Computed values

VNbCSn (P-3m1, trigonal) was studied in PBEsol (remark: without LO-TO splitting), where its highest-frequency Γ mode without LO–TO splitting equals 678 cm-1.

Within PBEsol, CsLuTeSe (R3m, rhombohedral) is found to have a total (electronic + ionic) dielectric constant of 13.4.

Within PBEsol+D3(BJ), PbCl4 (I-42m) (at 6 GPa) is found to have a mean atomic volume of 22.3 Å^3/atom. When PbCl4 (C2/c) at ambient pressure is measured, the volume is 30.40 Å³/atom (150 K, diffraction).

ZrSn2 (I4/mcm, tetragonal) (same cell size and shape as NbSn2) was studied in r²SCAN, where its average nearest-neighbor distance ⟨dNN⟩ equals 2.905 angstrom and its average distance from the Zr site to its 10 nearest neighbors equals 2.928 angstrom.

HfZrO4 (Cmmm) (at 12 GPa) was studied in r²SCAN, where its theoretical smallest direct gap equals 4.338 eV.

Within rVV10, MoTlOCl4 (C2, monoclinic) (remark: without LO-TO splitting) is found to have a highest-frequency Γ mode without LO–TO splitting of 835 cm-1.

CdTl4P4S (R3m, rhombohedral) (under 1 GPa pressure) was studied in r2SCAN+SOC, where its mean atomic volume equals 26.5 Å^3/atom.

Cs2YLuS4 (P-3m1, trigonal) was studied in r²SCAN, where its ρ_calc equals 4.805 g/cm^3, its average nearest-neighbor distance ⟨dNN⟩ equals 2.928 angstrom, its a-axis lattice constant equals 4.042 angstrom, its unit cell dimension c equals 16.07 angstrom and its average distance from the Y site to its 6 nearest neighbors equals 2.765 angstrom.

LiCdP (R-3m, rhombohedral) was studied in r²SCAN, where its ρ_calc equals 4.355 g/cm^3, its average nearest-neighbor distance ⟨dNN⟩ equals 2.582 angstrom, its a-axis lattice constant equals 4.323 angstrom, its unit cell dimension c equals 21.25 angstrom and its average distance from the Cd site to its 4 nearest neighbors equals 2.677 angstrom.

InMnGaF6 (P312, trigonal) was studied in AM05, where its effective mass of electrons equals 0.54 mₑ.

Ba2SrAg (P4mm, tetragonal) was studied in PET-OMAD-S (machine-learned potential), where its c44 equals 9.14 GPa, its νH equals 0.229, its longitudinal sound speed in the polycrystalline material equals 2.353 km/s, its polycrystalline shear wave velocity equals 1.396 km/s and its θD^el equals 131.5 K.

Zn2Cd3In2S8 (F222, orthorhombic) was studied in PBEsol (remark: doubtful), where its total (electronic + ionic) dielectric constant equals 10.2.

AlB2-type ZrB2 (P6/mmm) was studied in AM05, where its near-Fermi-level density of states (DOS, window half-width ≈ 0.2 eV) equals 0.105 states/eV per atom.

Within optPBE-vdW, SnAlSe (P4/nmm, tetragonal) is found to have a mean atomic volume of 25.3 Å^3/atom.

ST12 germanium ((001) plane strained biaxially by +3%) was studied in LDA, where its E_strained − E_unstrained equals 17.04 meV per atom and its average of the two in-plane principal stresses (tension taken as positive) equals 4.391 GPa.

Within PET-MAD-S 1.6 (machine-learned potential), SnSi3Ge4 (P3m1) is found to have a mean atomic volume of 23.2 Å^3/atom.